First-principles data

Calculations on ordered W0.125Mo0.875N (P-6m2) (+1% uniaxial strain parallel to [0001]) with PBEsol yield an average transverse strain of -0.236 %. Calculations on EuN2Sn (P3m1) with PBE yield a net magnetization of 1.7 Bohr magnetons per atom. Calculations on a free-standing 2D crystal of ordered InSe0.5S0.5 with PBE0@PBE yield an EA of 3.7 eV. With r²SCAN, we obtain for CdHgZnTe3 (P3m1) a density of 6.372 g/cm3, a mean nearest-neighbour distance of 2.746 Å, a lattice parameter a of 4.530 Å, a c-axis lattice parameter of 22.33 Å and an avg. NN distance at the Te site (4 neighbors) of 2.782 Å. Calculations on cubic O3PbTi (Pm-3m) (initialized in Pm-3m symmetry) with PBE yield a vt (polycrystal) of 3.362 km/s and a Debye temperature ΘD from the average sound velocity of 480.2 K. In the lab, O3PbTi (P4mm) shows a Debye temperature of 337 K (polycrystal, calorimetric, specific heat). Calculations on Bi-IV (Cmce) ((001) biaxial strain, ε = +1%) with optB88-vdW yield an average DOS within approximately ±0.2 eV of the Fermi level of 0.516 states/eV per atom. Calculations on orthorhombic tridymite (O2Si) (C222_1) with r²SCAN yield a cell volume per atom of 15 Å^3/atom. Measurements on O2Si (C2221) find a volume of 15.08 Å³/atom (diffraction). Calculations on CGe4Si3Sn2 (R3m) ((0001) biaxial strain, ε = -1.5%) with PBE yield a cell volume per atom of 22 Å^3/atom. Calculations on TaNbP2 (Pm) with r²SCAN yield an avg. NN distance at the P site (5 neighbors) of 2.489 Å. With PET-OMAD-S+D3(BJ) (machine-learned potential), we obtain for WMoS2Se2 (P-6m2) (+0.5% biaxial strain in the (0001) plane) a cell volume per atom of 18 Å^3/atom. With PBEsol, we obtain for O2Ti-II (-0.5% uniaxial strain parallel to [001]) (remark: without LO-TO splitting) a highest optical phonon frequency at Γ of 807 cm^-1. Experiment gives unstrained O2Ti (rutile, P42/mnm) a highest zone-centre phonon of 826 cm⁻¹ (Raman). Calculations on Ag2GaAlS4 (I-4) with PBE yield a directionally averaged hole effective mass (harmonic mean) of 0.560 m_0. With PET-MAD-S 1.6 (machine-learned potential), we obtain for NaY2ScS4 (C2/m) a cell volume per atom of 20 Å^3/atom. Calculations on Ge2SnTe3 (P3m1) with r²SCAN yield a ΔEf of -0.1 eV/atom. With PBE+D3(BJ), we obtain for Se3Zr (P2_1/m) (-1% uniaxial strain parallel to [010]) a cell volume per atom of 23 Å^3/atom. In experiments on unstrained Se3Zr (P21/m), the volume is 23.74 Å³/atom (diffraction). With MACE-MPA-0+D3(BJ) (machine-learned potential), we obtain for ordered MgSe0.4Te0.6 (Cm) a ΔEf of -1.0 eV/atom.